When CuInO2 [C2] is calculated with DFT-PBEsol, the volume is 13.1 Å³ per atom. Experimentally, CuInO2 (R-3m) has a volume of 13.60 Å³/atom (diffraction).